Computed values

| Formula | Space group | Case | Theory | Remark | Result | experiment |
|---|---|---|---|---|---|---|
| TaMnGe | P-62m, hexagonal | - | hybrid DFT (HSE06) | - | density of states within about 0.2 eV of the Fermi energy 0.342 states/eV per atom; spin polarization ratio near the Fermi energy 24.90 %; max. atomic spin moment ms 3.547 μB | - |
| Y2ZrN3 | I4/mmm, tetragonal | neutral O in an interstitial position, 30-atom supercell, referenced to the pure elements | BEEF-vdW | doubtful: it includes the strain energy of another functional's geometry | defect formation enthalpy ΔHf -1.16 eV | - |
| Hf6InN | R-3, rhombohedral | (11-20) facet, 12.6 Å thick film | DFT-LDA | - | density of states within about 0.2 eV of the Fermi energy 0.974 states/eV per atom | - |
| Y6PdCu5 | Cmmm | (010) surface, 7.3 Å film | DFT (r2SCAN) | - | density of states within about 0.2 eV of the Fermi energy 0.822 states/eV per atom | - |
| InGaSTe | R3m, rhombohedral | free-standing 2D crystal, 3-layer | PET-MAD-S 1.6+D3(BJ) (machine-learned potential) | - | cleavage energy 0.35 J m⁻² | - |
| Pb5STe4 | R-3m, rhombohedral | - | DFT (r2SCAN) | - | directionally averaged hole effective mass (harmonic mean) 0.141 m₀ | - |
| In5Ga3P6As2 | Pm | neutral P vacancy (site 5 of 6), 32-atom cell | MS0 | doubtful | cell spin magnetic moment 0.333 μB; max. atomic spin moment ms 0.045 μB | - |
| Ag14InSn | P4/mmm, tetragonal | neutral In on the Ag site (site 2 of 5), calculated in a cell of 32 atoms | hybrid DFT (HSE06) | - | density of states within about 0.4 eV of the Fermi energy 0.260 states/eV per atom | - |
| SnAu2F8 | P-1, triclinic | free-standing 2D crystal, 1L | rVV10 | - | E_form -1.57 eV per atom | - |
| SrSeO4 | P21/c | (001) surface, 3.5 Å film | HSE12s | - | calculated bandgap energy 6.34 eV | - |
| MgRuCoSi | F-43m, cubic | (110) facet, 10.3 Å thick film | PET-OMat-S (machine-learned potential) | - | surface energy 1.52 J m⁻² | - |
| TiZnGa | P-6m2 | - | PET-OMat-S (machine-learned potential) | - | c44 88.15 GPa; Voigt-Reuss-Hill Poisson ratio ν_VRH 0.220; polycrystalline longitudinal elastic wave velocity vl 5.644 km/s; polycrystalline shear wave velocity 3.381 km/s; ΘD (elastic) 446.6 K | - |
| tetragonal perovskite SnTiO3 | P4mm | - | DFT (r2SCAN) | - | calculated bandgap energy 1.22 eV | SnTiO3 (R-3): band gap 1.82 eV (powder, diffuse reflectance) |
| IrPt2Ni3Al6 | P4mm | neutral Ni vacancy (next to 8 Al, 1 Ir and 5 Ni), 48-atom cell | DFT (r2SCAN) | doubtful: a reported test of magnetic order or of stability may not show what is said of it | density of states within about 0.4 eV of the Fermi energy 0.346 states/eV per atom | - |
| Pd2Si | P31m | - | DFT (PBEsol) | - | density of states within about 0.4 eV of the Fermi energy 0.224 states/eV per atom | - |
| Ta5Al3 | Cmmm, orthorhombic | - | DFT (r2SCAN) | - | density of states within about 0.4 eV of the Fermi energy 0.556 states/eV per atom | - |
| AgCu2Al4 | I4mm, tetragonal | - | optPBE-vdW | - | density of states within about 0.4 eV of the Fermi energy 0.346 states/eV per atom | - |
| Cs2HfBr4ClI | I4mm, tetragonal | - | DFT (PBEsol) | - | compression modulus 10 GPa | - |
| V2Mo2S4Te3Se | Pm, monoclinic | - | rev-vdW-DF2 | - | density of states within about 0.4 eV of the Fermi energy 0.374 states/eV per atom; spin polarization ratio near the Fermi energy -22.52 %; max. atomic spin moment ms 0.715 μB; formation energy referenced to the R3m phases of VMoS2Te2 and VMoS2Se2 4.494 meV/atom | - |
| In3Ga5As8 | P1 | neutral In vacancy (site 3 of 3), 32-atom cell, from the pure elements | SG4 | doubtful: it includes the strain energy of another functional's geometry | defect formation enthalpy ΔHf 2.98 eV | - |
| Sc5Si2Te | Fmmm, orthorhombic | Se dopant on a Te site, on 1 of 4 sublattice sites | r2SCAN+SOC | doubtful: it includes the strain energy of another functional's geometry | substitutional energy -0.31 eV | - |
| Ti2MoCu | P4/mmm, tetragonal | (110) facet, 6.7 Å thick film | r2SCAN+SOC | - | electron work function 4.41 eV | - |
| CaAg2SnS4 | I-42m, tetragonal | N dopant on a S site, on 1 of 16 sublattice sites | DFT (r2SCAN) | - | cell parameter a 6.306 Å; unit-cell edge length c 9.666 Å; average nearest-neighbor distance at the 4-coordinate dopant site 2.192 Å; relative variation of the volume per atom -6.265 % | - |
| kesterite Cu2ZnSnSe4 | I-4, tetragonal | Zr dopant on a Cu site (site 2 of 2), on 1 of 10 sublattice sites | DFT (r2SCAN) | - | cell parameter a 5.784 Å; unit-cell edge length c 11.43 Å; average nearest-neighbor distance at the 4-coordinate dopant site 2.549 Å; relative variation of the volume per atom 3.495 % | - |